At the DFT (PBEsol) level, SnIrMn$_{2}$ in F-43m (remark: not the ground state) shows a magnetic moment per atom of 1.56 Bohr magnetons per atom. In the lab, SnIrMn2 (inverse tetragonal Heusler, I-4m2) shows a saturation moment per atom of 0.375 μB (1.8 K, SQUID magnetometry).

At the hybrid DFT (HSE06) level, RuPdNi2 in P4/mmm (remark: doubtful: a missing or small moment may come from starting with too little spin, or none) shows a density of electronic states g(E) within roughly 0.2 eV on either side of the Fermi level of 0.907 states/eV per atom, a mean carrier speed at the Fermi energy of 4.289 10⁵ m/s, a G$_{Hill}$ of 92.05 GPa, a polycrystalline Young's modulus (Hill) of 244.1 GPa, a single-crystal elastic constant C11 of 328.4 GPa and a single-crystal elastic constant C12 of 173.2 GPa.

According to DD-r²SCANH, open-framework silicon (Si24) has a theoretical E$_{g}$ (direct) of 1.170 eV. Experiment gives it a smallest direct gap of 1.39 eV (powder, optical absorption edge).

At the DFT (PBEsol) level, CuMoNbTi in F-43m ((001)-plane biaxial strain: +0.5%) shows a density of electronic states g(E) within roughly 0.2 eV on either side of the Fermi level of 0.995 states/eV per atom, a mean carrier speed at the Fermi energy of 3.391 10⁵ m/s, an E(ε) − E(0) of 0.335 meV atom⁻¹ and a ⟨σ$_{∥}$⟩ (tension positive) of 0.761 GPa.

At the PBEsol+D3(BJ) level, Cd$_{2}$Mg$_{2}$KSb$_{3}$ in R-3m shows an atomic volume of 28.1 A^3/atom.

At the optPBE-vdW level, CdBeSeTe in Pmm2 ((100)-plane biaxial strain: +1.5%) shows a lowest optical-branch frequency at the BZ center (negative for an imaginary mode) of 63.01 1/cm.

According to DFT (PBEsol), NiCoCu$_{10}$ in I4/mmm has a density of electronic states g(E) within roughly 0.4 eV on either side of the Fermi level of 0.615 states/eV per atom, a spin polarization near the Fermi level of -46.74 %, a G$_{Hill}$ of 61.64 GPa, a polycrystalline Young's modulus (Hill) of 165.7 GPa, a single-crystal elastic constant C11 of 219.4 GPa and a single-crystal elastic constant C12 of 154.9 GPa.

At the r²SCAN+D3(BJ) level, SnZrSSe$_{3}$ in Cm shows an atomic volume of 25.2 A^3/atom.

According to DFT (PBEsol), TaIn$_{3}$S$_{4}$ in I-43m has an E$_{f}$ of -0.54 eV/atom.

According to hybrid DFT (HSE06), post-aragonite SrCO3 in Pmmn has an atomic volume of 11.9 A^3/atom. Measurements on SrCO3 (Pnma) find a volume of 12.95 Å³/atom (diffraction).

According to vdW-DF2, TiZrGe in I4/mmm (remark: doubtful: it includes the strain energy of another functional's geometry) has an E$_{f}$ of -0.52 eV/atom.

At the hybrid DFT (HSE06) level, OsGa3 in P42/mnm (-2.4% biaxial strain in the (001) plane) shows a theoretical band-gap energy of 1.16 eV.

According to DFT (PBEsol), vanadium disulfide (VS$_{2}$) in R3m has a density of electronic states g(E) within roughly 0.2 eV on either side of the Fermi level of 0.713 states/eV per atom, a mean carrier speed at the Fermi energy of 1.975 10⁵ m/s, a spin polarization near the Fermi level of -28.17 % and a largest atomic spin magnetic moment of 0.507 Bohr magnetons.

According to DFT (PBEsol), molybdenum tetraboride (MoB$_{4}$) in P6$_{3}$/mmc has an E$_{f}$ of -0.29 eV/atom.

At the DFT (r2SCAN) level, AlPt$_{3}$ in Pm-3m (biaxially strained by +1.6% in the (110) plane, cell otherwise fixed) shows a density of electronic states g(E) within roughly 0.2 eV on either side of the Fermi level of 0.682 states/eV per atom, a mean carrier speed at the Fermi energy of 3.934 10⁵ m/s, an E(ε) − E(0) of 12.70 meV atom⁻¹ and a ⟨σ$_{∥}$⟩ (tension positive) of 8.264 GPa.

At the HISS level, In$_{4}$PAsSb$_{2}$ in Amm2 shows an atomic volume of 30.3 A^3/atom.